Calculated properties

BaTi<sub>2</sub>O<sub>5</sub> (barium titanium oxide) [Cmcm, No. 63] / r2SCAN / calculated VBM–CBM gap 2.53 eV [measured: BaTi2O5 (C2): optical gap = 3.4 eV (roughly, at an unstated temperature, from the optical absorption edge, on a single crystal)]